First-principles data

InGa$_{2}$Se$_{3}$ [Cm, No. 8] by PET-OMat-S+D3(BJ) (machine-learned potential) -> shear modulus (Hill average) 17.19 GPa, Young's modulus (Hill average) 43.15 GPa, Poisson's ratio (Hill average) 0.255
Ge2Si [Pmn21], (100) surface, 5.9 Å film, hydrogen-capped by DFT (LDA) -> distance between the film's outermost nuclei other than H 3.923 Å, shortest distance between two atoms other than H 2.371 Å
In2Ga2SeSTe2, sheet by DFT (LDA) (remark: doubtful) -> electron affinity 4.20 eV
B2 SiCo, point defect Pt$_{Co}$, substituted fraction x = 1/16 by DFT-PBE (remark: doubtful) -> density of states within about 0.4 eV of the Fermi level 0.667 states/eV per atom, spin polarisation near the Fermi level -41.05 %, net spin moment of the cell 9.027 μB
double perovskite Ba2CoWO6 by DFT (LDA) (remark: doubtful) -> density of states within about 0.4 eV of the Fermi level 0.316 states/eV per atom, spin polarisation near the Fermi level -92.09 %
W2Mo2SeSTe6 [Pm] by GLLB-SC -> hole mass (harmonic mean over directions) 2.904 m_e
CoNiGeSi [Pmm2], (110) surface, 6.7 Å film by DFT-PBEsol (remark: doubtful: the cell's symmetry or starting geometry may have kept it from a lower structure) -> density of states within about 0.2 eV of the Fermi level 0.714 states/eV per atom
ScInGe2O7 [C2] by DFT-r2SCAN (remark: doubtful: it includes the strain energy of another functional's geometry) -> formation energy -2.31 eV per atom
germanium disulfide [P4$_{2}$/nmc, No. 137], neutral point defect Va$_{Ge}$, 24-atom host supercell, S-rich regime by revPBE+D3(BJ) (remark: doubtful: it includes the strain energy of another functional's geometry) -> formation energy 1.75 eV
silver(II,III) oxide(010) surface [P2$_{1}$/c, No. 14], slab thickness = 4.6 Å by DFT-PBE -> mean distance to the nearest neighbour 2.004 Å, distance between the film's outermost nuclei 3.188 Å, shortest distance between two atoms 1.986 Å
trirutile-type magnesium tantalate(001) surface, slab thickness = 9.2 Å by DFT-PBE -> ionization potential 7.41 eV
K$_{2}$As$_{2}$SnS$_{6}$ [P$\bar{3}$, No. 147] by DFT-r2SCAN (remark: doubtful: it includes the strain energy of another functional's geometry) -> formation energy -0.74 eV per atom
VPtSi(110) surface [F$\bar{4}$3m, No. 216], slab thickness = 6.2 Å by RPBE (remark: doubtful) -> work function 4.23 eV
ordered GaTe$_{0.5}$Se$_{0.5}$ [P3m1, No. 156], 2D form, 3-layer stack by PBE+D3(BJ) -> mean distance to the nearest neighbour 2.518 Å, height between the outermost atoms 21.06 Å, mean spacing of the layers 8.077 Å
3C-silicon carbide, neutral point defect Va$_{Si}$, 54-atom host supercell, C-rich regime by DFT-PBEsol -> formation energy 7.20 eV
vacancy-ordered double perovskite cesium hexabromostannate(111) surface [Fm$\bar{3}$m, No. 225], slab thickness = 12.5 Å by HSE06@PBE -> electron affinity 4.46 eV
CaBiS$_{2}$F [P4/nmm, No. 129], 2D form, number of layers: 1 by DFT (LDA) -> ionization potential 5.20 eV
sodium hexachloroniobate [P2$_{1}$/c, No. 14] by PBE+D3(BJ) -> volume 25.6 Å³ per atom [experiment: volume 26.04 Å³/atom (diffraction)]
Cs3La2LuS6 [C2/m] by DFT-r2SCAN -> formation energy -2.16 eV per atom
ordered Cd$_{0.75}$Hg$_{0.25}$Te [P$\bar{4}$3m, No. 215] by PBE+D3 -> volume 35.3 Å³ per atom
Co3Ni2 [C2/m] by DFT-PBEsol -> shortest distance between two atoms 2.424 Å
cubic tungsten trioxide, neutral point defect H$_{i}$, 32-atom host supercell, W-rich regime by DFT-PBEsol -> formation energy 2.38 eV
Ga2AlSb3 [P3m1] by DFT-PBE -> formation energy -0.16 eV per atom
ordered ZrS$_{0.5}$Se$_{0.75}$Te$_{0.75}$ [P3m1, No. 156], neutral point defect Va$_{Se}$ (site 3 of 3), cell size N$_{atoms}$ = 48 by DFT-r2SCAN -> theoretical gap between filled and empty levels 0.000 eV